DFT results

According to DFT-PBEsol, Si2CGe in P3m1 has a unit-cell edge length a of 3.421 angstrom and a c of 5.957 angstrom.
According to rVV10, monoclinic Bi<sub>4</sub>S<sub>3</sub>Se<sub>3</sub> in Pm has a unit-cell edge length a of 11.49 angstrom, a b-axis length of 4.136 angstrom and a c of 11.69 angstrom.
At the DFT-PBE level, orthorhombic Mg<sub>6</sub>SiGe<sub>2</sub> in Immm shows a unit-cell edge length a of 4.532 angstrom, a b-axis length of 6.393 angstrom, a c of 13.57 angstrom, a density of 2.697 g/cm^3, a nearest-neighbor distance averaged over all atoms of 2.763 angstrom and a minimum interatomic distance of 2.757 angstrom.
According to DFT-PBE, AgCuGeSe3 in Cm has a unit-cell edge length a of 13.48 angstrom, a b-axis length of 4.109 angstrom, a c of 5.857 angstrom, a density of 5.457 g/cm^3, a nearest-neighbor distance averaged over all atoms of 2.448 angstrom and a β (conventional cell) of 115.6 deg.
At the DFT-PBE level, monoclinic Na<sub>2</sub>AlInSi<sub>4</sub>O<sub>12</sub> in C2 shows a unit-cell edge length a of 9.807 angstrom, a b-axis length of 8.943 angstrom and a c of 5.390 angstrom.
At the rev-vdW-DF2 level, ReAg2Cl6 in R-3 shows a unit-cell edge length a of 6.509 angstrom, a c of 16.74 angstrom, a density of 4.984 g/cm^3, a nearest-neighbor distance averaged over all atoms of 2.409 angstrom and an average spacing between neighboring layers of 5.581 angstrom. When ReAg2Cl6 (R-3) is measured, a = 6.573, c = 16.731 Å (293 K, diffraction).
At the DFT-PBEsol level, Cd substituting for In in InGaAl2Sb4 in P3m1 (1 in 4) shows a unit-cell edge length a of 4.378 angstrom, a c of 14.57 angstrom, a doped-site bond distance d<sub>avg</sub>, averaged over the 4 nearest neighbours of 2.745 angstrom and a volumetric strain based on volume per atom of -0.696 %.
According to DFT (r2SCAN), trigonal Al<sub>3</sub>NPAs in P3m1 has a unit-cell edge length a of 3.662 angstrom, a c of 9.077 angstrom, a density of 3.165 g/cm^3, a nearest-neighbor distance averaged over all atoms of 2.147 angstrom and a minimum interatomic distance of 1.885 angstrom.
According to DFT-PBEsol, Zn substituting for Al in wurtzite AlN in P63mc (1 in 24) has a unit-cell edge length a of 3.126 angstrom, a c of 4.974 angstrom, a doped-site bond distance d<sub>avg</sub>, averaged over the 4 nearest neighbours of 2.005 angstrom and a volumetric strain based on volume per atom of 0.598 %.
According to DFT-PBEsol, MgPdO2 in R-3m has a unit-cell edge length a of 3.070 angstrom, a c of 15.19 angstrom, a density of 6.539 g/cm^3, a nearest-neighbor distance averaged over all atoms of 2.135 angstrom and a minimum interatomic distance of 2.088 angstrom.
According to DFT-PBEsol, a Ge<sub>Bi</sub> center in hexagonal Cu<sub>2</sub>GaBi intermetallic in P-6m2 (on 1 of 8 sublattice sites) has a unit-cell edge length a of 4.023 angstrom, a c of 5.028 angstrom, a doped-site bond distance d<sub>avg</sub>, averaged over the 6 nearest neighbours of 2.480 angstrom and a volumetric strain based on volume per atom of -2.203 %.
At the DFT-PBE level, Br substituting for I in rock-salt RbI in Fm-3m (1 in 16) shows a unit-cell edge length a of 7.458 angstrom, a doped-site bond distance d<sub>avg</sub>, averaged over the 6 nearest neighbours of 3.625 angstrom and a volumetric strain based on volume per atom of -1.079 %.
According to DFT-PBE, orthorhombic Ag<sub>2</sub>Na<sub>2</sub>Cl<sub>3</sub>Br in Pmm2 (+2.4% biaxial strain in the (001) plane, indexed on the ordered cell) has a unit-cell edge length a of 4.164 angstrom, a b-axis length of 5.928 angstrom and a c of 7.811 angstrom.
According to DFT (r2SCAN), Al substituting for Si (6-fold site) in Ni4GeSi3 in Amm2 (16.7% Al) has a unit-cell edge length a of 3.296 angstrom, a b-axis length of 6.042 angstrom, a c of 9.493 angstrom, a doped-site bond distance d<sub>avg</sub>, averaged over the 6 nearest neighbours of 2.404 angstrom and a volumetric strain based on volume per atom of 0.364 %.
At the DFT-PBE level, an Al<sub>Mn</sub> center in rhombohedral cadmium manganese oxide (CdMnO<sub>2</sub>) in R-3m (on 1 of 7 sublattice sites) (remark: not the ground state) shows a unit-cell edge length a of 3.238 angstrom, a c of 16.22 angstrom, a doped-site bond distance d<sub>avg</sub>, averaged over the 6 nearest neighbours of 2.000 angstrom and a volumetric strain based on volume per atom of -0.830 %.
At the DFT-PBE level, CaCdZn in Ima2 shows a unit-cell edge length a of 4.784 angstrom, a b-axis length of 8.013 angstrom and a c of 7.552 angstrom.